Calculated properties

* W₃Nb₃Al₂C₄ [P3m1]: SevenNet-l3i5 (machine-learned potential) lowest zone-centre optic mode frequency (negative when imaginary) -81.21 cm⁻¹
* Ag2ZnGeS4 [I-4], +1.5% biaxial strain in the (001) plane: LDA volume per atom 20.3 Å³/atom
* SnSiO4 [C2]: MACE-MPA-0 (machine-learned potential) (remark: without LO-TO splitting) highest Γ-point phonon frequency 1106 cm⁻¹
* BST 50/50 [I4mm]: r²SCAN effective mass of electrons 0.64 m0
* chalcopyrite ZnGeAs2 [I-42d], -3% uniaxial strain along [001], other dimensions held: PBE+D3(BJ) E_strain 6.693 meV/atom, stress along the uniaxial loading direction (positive for tension) -3.179 GPa
* Hg6Si2O7 [C2/m], -1% uniaxial strain along [010]: PBEsol volume per atom 16.8 Å³/atom; vs experimental value: unstrained Hg6Si2O7 (C2/m): volume 16.74 Å³/atom (diffraction)
* CrAl2N3 [Pmmn]: r²SCAN (remark: not the ground state) largest on-site spin moment 2.826 μ_B
* Al2AsP [P3m1], -1.5% biaxial strain in the (10-10) plane: PBE E_strain 4.960 meV/atom, mean in-plane normal stress in the tension-positive convention -2.379 GPa
* ZnSiN2 [P-6m2]: LDA elastic stiffness coefficient c44 9.52 GPa
* Zn₃SiO₅ [P4/nmm], +0.5% (001) biaxial strain: PBE effective mass of electrons 0.27 m0
* indium oxide chloride, freestanding sheet: PBE+D3(BJ) E_vac − E_VBM 7.69 eV
* Hf3SnO8 [C222], on the lattice of Hf3TiO8: r²SCAN effective mass of electrons 0.77 m0
* tetragonal La₂CoO₄ [I4/mmm], opposite spins on successive (110) layers: PBE volume per atom 13.3 Å³/atom; vs experimental value: La2CoO4 (Cmce): volume 13.50 Å³/atom (diffraction)
* NaCu3O2 [R-3m]: MACE-MPA-0 (machine-learned potential) lowest zone-centre optic mode frequency (negative when imaginary) 36.45 cm⁻¹
* NdFeCoGe₂ [I4̄m2]: SevenNet-l3i5 (machine-learned potential) bulk modulus B0 116 GPa
* Sc₄Al₃N₇ [R3̄m], 14% unlike-species pairs, R3̄m ordering: SCAN (remark: doubtful: it includes the strain energy of another functional's geometry) heat of formation -1.83 eV atom⁻¹
* Cd2SeTe [R3m], +3% biaxial strain in the (0001) plane: GLLB-SC calculated band gap Eg 0.93 eV
* In₂YAlN₄ [P3m1]: WC calculated minimum direct band gap 0.681 eV
* Pd₃Ir [C2/c]: PET-OMat-S (machine-learned potential) (remark: without LO-TO splitting) highest Γ-point phonon frequency 231 cm⁻¹
* vacancy-ordered double perovskite cesium hexaiodoplatinate: PBE Voigt–Reuss–Hill shear modulus 3.80 GPa, Hill-averaged Young's modulus 9.66 GPa, elastic stiffness coefficient c11 10.71 GPa, elastic stiffness coefficient c12 5.26 GPa, elastic stiffness coefficient c44 4.74 GPa
* Sb₄Bi₃Br₃ [C2/m]: PBEsol DOS within ~0.2 eV of EF 0.549 states/eV per atom
* D03 Fe₃Ge: PBEsol volume per atom 11.3 Å³/atom; vs experimental value: Fe3Ge (P63/mmc): volume 12.21 Å³/atom (diffraction)
* Fe [Fm-3m]: r²SCAN (remark: doubtful) volume per atom 9.9 Å³/atom; vs experimental value: volume 11.58 Å³/atom (diffraction)
* K₂ClBr [R3̄m]: PBEsol cell length a 4.503 Å, c 22.12 Å, density 2.482 g/cc, mean nearest-neighbour (NN) spacing 3.162 Å, shortest K–X distance (X in the first shell) 3.136 Å, distance from K to its farthest first-shell neighbor 3.240 Å